As measured, MoN (P63mc) has a volume of 10.01 Å³/atom (diffraction).
Task: estimate the DFT-r2SCAN result for MoN in P21212 (no spin).
Answer: volume 11.1 Å³ per atom

Task: estimate the r2SCAN+rVV10 result for V₃Sb₂ in C2/m.
Answer: energy of formation -0.25 eV per atom

Q: What does r2SCAN+rVV10 give for K₂Sn₂Se₃ (301) in P2₁3 (remark: perhaps lowered by a distortion)?
A: The surface energy is 0.37 J/m².

Q: What does DFT-r2SCAN give for Ba₂Ru₂ZnSb₄ in Cm?
A: The volume is 27.4 Å³ per atom.

Q: What does DFT-r2SCAN give for Y₂Cu₃ in Cmcm?
A: The net moment is 0.00 μB per atom.

Q: What does r2SCAN+rVV10 give for SrRhCuGe₂ in I4̄m2?
A: The shear modulus is 40.1 GPa and the Young's modulus is 104 GPa.

In the lab, NiSb2O4 (P42/mbc) shows a volume of 14.79 Å³/atom (diffraction).
Q: What does r2SCAN+U+rVV10 give for NiSb2O4 in P21/c?
A: The volume is 15.6 Å³ per atom.

Task: estimate the r2SCAN+rVV10 result for sodium tin bromide in R3c.
Answer: shear modulus 3.2 GPa and Young's modulus 8.8 GPa